Simulation summary

| Compound | Symmetry | System | Theory | Remark | Result | lab value |
|---|---|---|---|---|---|---|
| ZrPd2Mg | Fm-3m, cubic | - | MS-B86bl | doubtful | mean Fermi speed 5.843 10⁵ m/s | - |
| In2BiSbTe4 | P2/m, monoclinic | - | SOGGA | without LO-TO splitting | highest-frequency Γ mode without LO–TO splitting 119 1/cm | - |
| A15 Mo3Pt | Pm-3n, cubic | - | HSE | - | volume per atom 15.2 Å³ per atom | volume = 15.50 Å³/atom (diffraction) |
| Cs2O8IBr | I-4m2, tetragonal | +1.5% biaxial strain in the (001) plane, other dimensions held | HSE | - | calculated Eg 4.64 eV | - |
| Ti4InAl | P-6m2, hexagonal | - | GGA-PBEsol | - | C33 227.4 GPa; C44 59.60 GPa; intraband plasma frequency ωp (isotropic average) 2.659 eV; Drude ħω_p (ab-plane component) 2.334 eV; c-axis Drude plasma frequency 3.213 eV; (ρλ)_avg over directions 13.75 10⁻¹⁶ Ω m² | - |
| Rb2CaSnO4 | P2/m, monoclinic | - | optB88-vdW | - | volume per atom 16.2 Å³ per atom | - |
| AgCu2Al4 | Cmmm | - | r²SCAN | - | density of states within about 0.2 eV of the Fermi energy 0.263 states/eV per atom | - |
| Ba3As2Bi | P-62m, hexagonal | - | B1WC | - | calculated Eg 0.77 eV | - |